Mg$_3$Pb$_4$S$_7$ [R-3m] (+0.75% [0001] uniaxial strain) was studied in PBEsol (remark: without LO-TO splitting), where its maximum zone-center phonon frequency (no LO-TO splitting) equals 324 1/cm. wurtzite BP [P63mc] (+2% uniaxial strain along [11-20]) was studied in r2SCAN (remark: without LO-TO splitting), where its maximum zone-center phonon frequency (no LO-TO splitting) equals 809 1/cm. In the lab, unstrained BP (zinc blende, F-43m) shows a highest zone-centre phonon of 794 cm⁻¹ (300 K, Raman scattering). Within PET-OMat-S+D3(BJ) (machine-learned potential), rhombohedral tungsten disulfide (sheared by +2.4% between the [11-20] and [1-100] axes) (remark: without LO-TO splitting) is found to have a maximum zone-center phonon frequency (no LO-TO splitting) of 425 1/cm. As measured, unstrained WS2 (P63/mmc) has a highest zone-centre phonon of 438.3 cm⁻¹ (powder, 300 K, infrared reflectance). In2Ga2As3Sb [P3m1] (+1% biaxial strain in the (0001) plane, other dimensions held) was studied in r2SCAN (remark: without LO-TO splitting), where its maximum zone-center phonon frequency (no LO-TO splitting) equals 247 1/cm.